DFT results

Cs2Pb2Se4Sr (C2/m), -1.5% biaxial (001) strain at constant perpendicular cell length by DD-RSH-CAM -> calculated lowest direct band-gap energy E_dir 2.102 eV
BN (Fmm2) by HSE06 -> calculated lowest direct band-gap energy E_dir 5.921 eV [experiment: BN (hexagonal (layered), P63/mmc): smallest direct gap = 6.42 eV (film, 300 K, photocurrent excitation spectroscopy)]
HgGa2PbBr4 (C2/m) by GW (G0W0@r2SCAN) -> calculated lowest direct band-gap energy E_dir 2.925 eV
AsCdISr (R-3m), +2% biaxial (0001) strain at constant perpendicular cell length by HSE06+D3(BJ) -> calculated lowest direct band-gap energy E_dir 1.367 eV, E_strained − E_unstrained 6.663 meV per atom, average in-plane stress (tensile positive) 1.649 GPa
HgMgS3Zn (Imm2) by PBEsol -> calculated lowest direct band-gap energy E_dir 1.186 eV
CsGeP (P3m1) by QSGW -> calculated lowest direct band-gap energy E_dir 1.028 eV
HgSSe4Zn4 (R3m) by PBEsol -> calculated lowest direct band-gap energy E_dir 0.204 eV
Al2HfMgO6 (R3) by HSE06 -> calculated lowest direct band-gap energy E_dir 6.964 eV